Experimentally, Bi4Ge3O12 (I-43d) has a volume of 15.22 Å³/atom (diffraction). We ran revTPSS on BGO (Bi4Ge3O12) and found that its average volume per atom is 15.5 Å3/atom.
When CuSO4·5H2O [P-1, no. 2] is calculated with r2SCAN0, the μ_spin(Cu) is 0.84 Bohr magnetons.
In experiments on Ga2Se3 (Cc), a = 6.66 Å (diffraction structure determination, on the paper's own axes). We ran revTPSS on beta-Ga2Se3 [Cc] and found that its lattice constant a is 6.718 Å, its cell parameter along the b axis is 11.787 Å, its c-axis lattice parameter is 6.686 Å and its lattice parameter β is 108.60 deg.
Experimentally, SrGa2S4 (Fddd) has a band gap of 4.4 eV (orthorhombic). When SrGa2S4 [Fddd] (on the r2SCAN structure) is calculated with PBE0, the calculated E_gap is 4.70 eV.
When Cu2MnAl Heusler alloy [Fm-3m] is calculated with PET-OMat (a learned potential that was trained on PBE), at its own relaxed structure and not DFT's, the formation energy per atom is -0.12 eV/atom.
We ran HSEsol on Bi12SiO20 [I23] and found that its calculated smallest direct band-gap energy Eg,dir is 3.91 eV.
We ran PBE+D3 on hauerite (MnS2) [Pa-3] and found that its magnetization M is 0.33 Bohr magnetons per atom.
Experimentally, Ba(N3)2 (P21/m) has a formation enthalpy of -22.26 kJ/mol (thermochemical measurement). We ran r2SCAN+D3 on Ba(N3)2 [P21/m] and found that its formation energy per atom is -0.28 eV/atom.
In the lab, Co3Sn2S2 (R-3m) shows an ordered moment of 0.28 μB (for Co, roughly, at 8 K, by neutron diffraction, on co-aligned single crystals). We ran vdW-DF3-opt2 on Co3Sn2S2 [R-3m] and found that its μ_spin(Co) is 0.35 Bohr magnetons.
When BiFeO3 (R3c) is measured, the bulk modulus is 100 GPa (powder, synchrotron XRD in a diamond anvil cell at room temperature). When rhombohedral BiFeO3 [R3c] is calculated with PBE+D3, Reuss's bound, as under hydrostatic pressure, the bulk modulus B0 is 103 GPa.
When potassium red bronze (KMo3O9) is calculated with DFT (PBE), the μ_spin(Mo) is 0.00 Bohr magnetons.
In the lab, La2Ti2O7 (P21) shows a static permittivity of 47 (ceramic, at 7.8 GHz). We ran DFT (PBE) on La2Ti2O7 [P21] and found that its static dielectric constant κ is 68.4.
In the lab, LiBa4Ta3O12 (P63mc) shows a = 5.802, c = 19.085 Å (8H perovskite). When 8H hexagonal perovskite LiBa4Ta3O12 is calculated with HSE06+D3, the lattice constant a is 5.734 Å and the c-axis lattice parameter is 18.920 Å.
In experiments on ZnSe (F-43m), the volume is 22.76 Å³/atom (diffraction). We ran BEEF-vdW on zincblende ZnSe and found that its average volume per atom is 24.1 Å3/atom.
We ran HSEsol on trirutile-type MgTa2O6 and found that its optical dielectric constant is 4.40.
In experiments on MgV2O6 (C2/m), the formation enthalpy is -526.19 kcal/mol (298 K). When brannerite-type MgV2O6 [C2/m] is calculated with BLYP (remark: it relaxed far from the starting structure), the formation energy per atom is -2.66 eV/atom.
In experiments on Mn5Si3 (P63/mcm), a = 6.91, c = 4.81 Å (hexagonal D8_8, 300 K). We ran r2SCAN+D3 on hexagonal Mn5Si3 [P63/mcm] and found that its lattice constant a is 6.926 Å and its c-axis lattice parameter is 4.795 Å.
We ran HSEsol on K2Si2O5 [Cc] and found that its calculated smallest direct band-gap energy Eg,dir is 6.15 eV.
We ran rev-vdW-DF2 on pyrite-type ZnS2 and found that its average volume per atom is 17.6 Å3/atom.
When YbTe (Fm-3m) is measured, the zone-centre TO phonon is 98 cm⁻¹ (IR). When YbTe [Fm-3m] is calculated with r2SCAN0 (remark: without LO-TO splitting), the highest phonon wavenumber at q = 0 (without LO–TO splitting) is 106 cm⁻¹.
In experiments on PbCuAsS3 (Pmn21), a = 7.636, b = 8.081, c = 8.747 Å (diffraction, on the paper's own axes). We ran OFR2 on seligmannite PbCuAsS3 and found that its lattice constant a is 7.578 Å, its cell parameter along the b axis is 8.040 Å and its c-axis lattice parameter is 8.782 Å.
When Rb2ZrF6 [P-3m1, no. 164] is calculated with HSEsol (remark: the highest of several in any direction), the LO phonon frequency at Γ is 594 cm⁻¹.
Experiment gives AgAuTe4 (P2/c) b = 4.478 Å (X-ray structure refinement, on the paper's own axes). When sylvanite AgAuTe4 is calculated with DFT (PBE), the lattice constant a is 9.061 Å, the cell parameter along the b axis is 4.575 Å, the c-axis lattice parameter is 10.279 Å and the lattice parameter β is 123.97 deg.
We ran vdW-DF2 on Mn2ZnAs2 [P-3m1, no. 164] (remark: it relaxed far from the starting structure) and found that its formation energy per atom is 0.05 eV/atom.
We ran DFT (PBEsol) on monoclinic KYbW2O8 (remark: the same as without the splitting, since it is a metal in PBEsol) and found that its maximum Gamma-point phonon wavenumber with the LO-TO correction is 912 cm⁻¹.
Experiment gives La (P63/mmc) a = 3.772, c = 12.144 Å (α, hexagonal). We ran vdW-DF2 on dhcp La [P63/mmc] and found that its lattice constant a is 3.888 Å and its c-axis lattice parameter is 12.482 Å.
Experimentally, LiAlSi2O6 (C2/c) has a = 5.22, b = 8.395, c = 9.099 Å (monoclinic pyroxene (alpha-spodumene), single crystal, 294 K, I2/a setting, single-crystal X-ray diffraction, on the paper's own axes). We ran r2SCAN meta-GGA on α-LiAlSi2O6 and found that its lattice constant a is 9.487 Å, its cell parameter along the b axis is 8.386 Å, its c-axis lattice parameter is 5.219 Å and its lattice parameter β is 110.35 deg.
In experiments on KHF2 (I4/mcm), a = 5.67, c = 6.81 Å (diffraction). When α-KHF2 is calculated with r2SCAN meta-GGA, the lattice constant a is 5.607 Å and the c-axis lattice parameter is 6.711 Å.
We ran DFT-LDA on rocksalt NbC (remark: the same as without the splitting, since it is a metal in LDA) and found that its maximum Gamma-point phonon wavenumber with the LO-TO correction is 551 cm⁻¹.
As measured, Y5Sn3 (P63/mcm) has a = 8.902, c = 6.536 Å (hexagonal, hP16). We ran PBE+D3 on Y5Sn3 [P6_3/mcm, no. 193] and found that its lattice constant a is 8.885 Å and its c-axis lattice parameter is 6.481 Å.
We ran PBE+D3 on Ce7Ni3 [P6_3mc, no. 186] (remark: it relaxed far from the starting structure) and found that its lattice constant a is 9.343 Å and its c-axis lattice parameter is 5.888 Å.
In experiments on FeS2 (Pa-3), the C44 is 109.4 GPa (single crystal, 300 K). We ran BLYP on pyrite FeS2 and found that its C33 is 318 GPa, its C44 is 94.4 GPa and its C66 is 94.4 GPa.